Calculated properties

tetragonal LiO8Pa3 (No. 139), elements: metals / HSE06 / energy of the cheapest swap of two unlike atoms: 1.15 eV
orthorhombic Ba16Mo8O48Sc7Zn (No. 69) / r²SCAN+U / formation energy: -3.05 eV/atom
pyrochlore Mn2O7Y2 / r²SCAN+rVV10 / lead of the lowest order, collinear or not, over parallel spins: 0.0 meV per magnetic atom
trigonal Ta2B (ditantalum boride) (No. 164), spin polarisation off / r2SCAN / formation energy: -0.43 eV/atom
tetragonal Mn4NbTi5 (No. 123) / r2SCAN / density: 6.36 g/cm³ / energy above competing phases: 19 meV/atom / cohesive energy: 4.36 eV/atom / states at Fermi level: 0.86 per eV per atom
orthorhombic GeNTa3 (No. 63) / r²SCAN+rVV10 / formation energy: -0.75 eV/atom
Ce2Mn2Co15 (R-3m) / r2SCAN / largest atomic moment: 3.49 μB / magnetisation: 1.38 T / size of the spin polarisation at Fermi level: 55 %
Hf4NbC5 (R-3m) / PBEsol / density: 12.04 g/cm³ / energy above competing phases: 7 meV/atom / states at Fermi level: 0.25 per eV per atom
monoclinic C4NbZr3 (No. 12), neutral C vacancy defect (VC), μ_C at the C-rich limit / r2SCAN / formation energy: 0.78 eV
monoclinic Ba3O13V4 (No. 15) / r2SCAN / electronic permittivity by r2SCAN: 3.32
Co2ZnGe (Fm-3m), (110) surface / the study of adsorption in BEEF-vdW (on RPBE's structures) / spread of the adsorption energy of H over BEEF-vdW's ensemble: 0.09 eV / spread of the adsorption energy of CO over BEEF-vdW's ensemble: 0.14 eV / spread of the adsorption energy of H less that of CO over BEEF-vdW's ensemble: 0.09 eV
orthorhombic Hg2Sr3Tl (No. 65) / r²SCAN+rVV10 / volume: 31.2 Å³/atom
cubic AgNZr3 (No. 221) / HSE06 / calculated band gap: 0.00 eV
perovskite gadolinium scandium oxide / HSE06 / volume: 12.5 Å³/atom [experimental value: volume 12.47 Å³/atom (diffraction)]
orthorhombic SrGa2Se4 (strontium selenogallate) (No. 66) / G0W0 from r²SCAN (with r²SCAN's spin-orbit coupling added) / calculated least direct gap by G0W0 with spin-orbit coupling: 3.46 eV / calculated excess of the least direct gap over the band gap by G0W0 with spin-orbit coupling: 0.10 eV
tetragonal GeInPt2Sr(103) surface (No. 129) / r2SCAN / surface energy: 0.88 J/m2
MoSi2-type PdZr2 / r²SCAN+rVV10 / magnetic moment: 0.00 μB/atom
orthorhombic O24Pb23Zn(010) surface (No. 38) / r²SCAN+rVV10 / surface energy: 0.69 J/m2
rhombohedral AgF48In7Sc8 (No. 148) / r2SCAN (remark: the magnetic order is undecided) / magnetic moment: 0.03 μB/atom
orthorhombic Ga9Ir3Sm2 (No. 63) / r2SCAN / density: 10.64 g/cm³ / energy above competing phases: -63 meV/atom / states at Fermi level: 0.26 per eV per atom
orthorhombic O3Sn2Sr(010) surface (No. 54) / r²SCAN+rVV10 / ionization potential: 5.68 eV
triclinic MnO32Zr15 (No. 1) / r2SCAN (remark: without LO-TO splitting) / highest zone-center phonon: 780 cm-1
C11b PdTi2(001) surface / r2SCAN / work function: 4.15 eV
monoclinic FeO7Sb3 (No. 4) / r²SCAN+rVV10 / bulk modulus: 92 GPa